Simulation summary

* Cu2S in Pn-3m: revPBE (remark: doubtful) bulk modulus K 65 GPa
* SnGe2SiO8 in Cmm2: PBEsol bulk modulus K 232 GPa
* cubic SnBaO3: PBE bulk modulus K 119 GPa; vs observed: bulk modulus 145.87 GPa (cubic, ceramic, 298 K, about 95% dense, derived from measured E and G)
* Cu3LiO2 in R-3m, no. 166: PBEsol bulk modulus K 96 GPa
* α-cristobalite GeO2 in P4_12_12, no. 92: CHGNet 0.3.0 (machine-learned potential) bulk modulus K 20 GPa; vs observed: GeO2 (P42/mnm): bulk modulus 259 GPa (single crystal, ultrasonics)
* cubic Ca3AsI3 in Pm-3m, no. 221: LDA bulk modulus K 37 GPa
* ordered AgIn0.5Ga0.5O2 in P-6m2, no. 187: MACE-MPA-0 (machine-learned potential) bulk modulus K 111 GPa
* GaSbTe3 in Cc, no. 9: PET-OMAD-S (machine-learned potential) bulk modulus K 21 GPa
* ordered Ta0.25Nb0.75C in Cmmm, no. 65: PET-MAD-S 1.6 (machine-learned potential) bulk modulus K 220 GPa
* WHf3O8 in C222, no. 21: PET-OMat-S (machine-learned potential) bulk modulus K 184 GPa
* Mn in Im-3m, no. 229: PBE (remark: not the ground state) bulk modulus K 246 GPa; vs observed: Mn (I-43m): bulk modulus 118 GPa (293 K)
* zinc-blende GaAs in F-43m: r2SCAN bulk modulus K 73 GPa; vs observed: bulk modulus 75.4 GPa (single crystal, 298 K, from single-crystal elastic constants)